Calculated properties

a (1 0 0)-oriented Y4Ru3Ni surface [#139] (t_film = 9.5 Å) was studied in r2SCAN, where its work function φ equals 3.55 eV.

Within vdW-DF2, the point defect V_W^× in ZrTa2WC4 [#119] (32 atoms per supercell, pure elements as reference) (remark: doubtful: it includes the strain energy of another functional's geometry) is found to have a formation energy E_f of 1.10 eV.

The point defect As_In (6-fold site) in Pd2In3 [#164] (site fraction 1/18) was studied in HSE06 (remark: doubtful: it includes the strain energy of another functional's geometry), where its ΔE_sub equals 1.10 eV.

The point defect Mg_Li (site 2 of 2) in Föppl-structure lithium peroxide (site fraction 1/16) was studied in r2SCAN, where its unit cell dimension a equals 3.110 Å, its lattice parameter c equals 7.810 Å, its average distance from the dopant site to its 6 nearest neighbors equals 2.003 Å and its ΔV/V (per-atom volumes) equals 2.685 %.

Within r²SCAN+rVV10, Sb2Se2Te [R3m] is found to have a unit cell dimension a of 4.117 Å and a lattice parameter c of 29.58 Å. When it is measured, a = 4.112, c = 29.495 Å (diffraction).

a (1 0 0)-oriented CaFeSn3 surface [#107] (t_film = 4.7 Å) was studied in SCAN+rVV10, where its density of states N(E) averaged over approximately EF ± 0.2 eV equals 0.645 states/eV per atom, its spin polarisation of the electronic states near the Fermi level equals 0.37 % and its maximum site-projected spin moment equals 2.607 μB.

Within LDA, Ba6Au3Cu9Zn2As10 [#3] (widely separated impurity pair) is found to have a density of states N(E) averaged over approximately EF ± 0.4 eV of 0.320 states/eV per atom.

Within r2SCAN, a (10-10)-oriented CoPtCu4 surface [#164] (t_film = 4.5 Å) is found to have a density of states N(E) averaged over approximately EF ± 0.2 eV of 0.510 states/eV per atom, a spin polarisation of the electronic states near the Fermi level of -26.73 % and a maximum site-projected spin moment of 2.012 μB.

The point defect V_In^× (site 6 of 6) in In3N2P [#156] (36-atom host supercell) was studied in HSE12s, where its density of states N(E) averaged over approximately EF ± 0.4 eV equals 0.283 states/eV per atom.

NbW4Mo5 [#123] was studied in PBEsol (remark: without LO-TO splitting), where its highest Γ-point phonon frequency equals 268 cm-1.

CdHg4Se2Te3 [#119] was studied in AM05, where its formation energy per atom equals -0.26 eV per atom.

a (11-20)-oriented Rb2LiIrH6 surface [#164] (t_film = 8.9 Å) was studied in LDA, where its electron affinity χ equals 1.99 eV.